| formula | symmetry | system | experiment | functional | remark | result |
|---|---|---|---|---|---|---|
| CdAlCl4 | P-1 | - | - | LDA | - | computed band gap 2.69 eV |
| CsNaCdS2 | P3m1 | - | - | RS-DDH | - | computed band gap 2.59 eV |
| Co$_{2}$Ti$_{2}$Dy | Fmmm, #69 | - | - | GGA-PBEsol | - | volume 16.3 Å³ per atom |
| NbRh2Al3 | P4/mmm | - | - | GGA-PBEsol | - | elastic constant C33 256.1 GPa; elastic constant C44 124.6 GPa; Poisson's ratio (Hill average) 0.281; longitudinal speed of sound in a polycrystal 6.512 km/s; transverse speed of sound in a polycrystal 3.595 km/s; elastic Debye temperature 492.4 K |
| Ga3Al2N4P | R3m | - | - | GGA-PBEsol | - | formation energy -0.70 eV per atom |
| ZnHgMg$_{2}$Te$_{4}$ | Pmm2, #25 | +1.6% biaxial strain in the (100) plane | - | r²SCAN | doubtful | mean electronic relative permittivity 7.102; long-wavelength refractive index (mean over directions) 2.665 |
| Pb$_{4}$SnS$_{2}$Te$_{3}$ | Cm, #8 | - | - | HSE | - | computed smallest direct gap 0.736 eV |
| Fe$_{2}$Y$_{2}$CSi$_{2}$ | C2/m, #12 | at 3 GPa | - | PET-OMat-S (machine-learned potential) | - | lowest optical phonon at the zone centre (negative if imaginary) 151.9 cm⁻¹ |
| Al$_{2}$In$_{2}$PSb$_{3}$ | R3m, #160 | - | - | GGA-PBEsol | - | volume 29.4 Å³ per atom |
| ordered MgS$_{0.5}$Te$_{0.5}$ | R3m, #160 | - | - | r2SCANh | - | computed smallest direct gap 2.566 eV |
| B19 PtMo | - | -1% uniaxial strain along [001] | - | HSE | - | computed band gap 0.00 eV |
| Al$_{2}$Ga$_{4}$InAs$_{7}$ | R3m, #160 | - | - | PET-OMat-S (machine-learned potential) | - | lowest optical phonon at the zone centre (negative if imaginary) 31.65 cm⁻¹; mean lattice thermal conductivity at 300 K 16.18 W/(m K); lattice thermal conductivity across the c axis at 300 K 18.96 W/(m K); lattice thermal conductivity along the c axis at 300 K 10.64 W/(m K); mean lattice thermal conductivity at 300 K with a single isotope of each element 16.33 W/(m K) |
| ordered SnS$_{0.5}$Se$_{1.5}$ | P-1, #2 | - | - | rVV10 | - | formation energy -0.34 eV per atom |
| NiCoCa$_{2}$N$_{2}$ | Pmmm, #47 | - | - | OFR2 | - | computed band gap 0.00 eV |
| InMg$_{3}$Ba$_{2}$ | R-3m, #166 | - | - | r2SCAN+SOC | - | formation energy -0.24 eV per atom |
| B2 RuAl | Pm-3m | +1.5% biaxial strain in the (110) plane, other dimensions held | - | vdW-DF3-opt2 | - | density of states within about 0.2 eV of the Fermi level 0.832 states/eV per atom; mean Fermi velocity 5.350 10⁵ m/s; energy relative to the unstrained cell 9.019 meV/atom; mean in-plane stress, positive in tension 6.928 GPa |
| Pt$_{3}$HfB | Pm-3m, #221 | on the lattice of HfRh3B | - | r²SCAN | doubtful; without LO-TO splitting | highest zone-center phonon 617 cm⁻¹ |
| MgAs$_{2}$O$_{6}$ | P-31m, #162 | - | - | LDA | - | hole mass (harmonic mean over directions) 2.836 m_e |
| WRu | P4/nmm | - | - | GGA-PBEsol | - | volume 14.6 Å³ per atom |
| MgY$_{5}$ | P-6m2, #187 | - | - | PET-OMAD-S (machine-learned potential) | - | bulk modulus 35 GPa |
| NbMoV2C2 | P4mm | - | - | r²SCAN | - | density of states within about 0.4 eV of the Fermi level 0.566 states/eV per atom; highest zone-centre vibration of the computed cell 712.1 cm⁻¹ |
| GeBi$_{4}$Te$_{7}$ | P-3m1, #164 | - | band gap 0.17 eV (layered, alternating Bi2Te3 quintuple and GeBi2Te4 septuple layers, PbBi4Te7 type, single crystal, 23 K, ARPES) | MS-PBEl | - | computed band gap 0.57 eV |
| ordered Ga$_{0.2}$Al$_{0.8}$N | I4/m, #87 | - | - | AK13 | - | mean electronic relative permittivity 5.109; long-wavelength refractive index (mean over directions) 2.260; birefringence (extraordinary less ordinary index) 0.013 |
| Ta$_{2}$AlLuO$_{8}$ | Cmmm, #65 | - | - | GGA-PBEsol | - | static dielectric constant 55.9 |